DFT results

ZrHf2Al4 (space group I4/mmm) was studied in SevenNet-0 (machine-learned potential) (remark: without LO-TO splitting), where its ω_max(Γ) equals 371 1/cm. Within rVV10, C12H12F12 (space group P-1) is found to have a volume of 9.2 Å^3/atom. Experiment gives C12H12F12 (P-1) a volume of 10.16 Å³/atom (293 K, diffraction).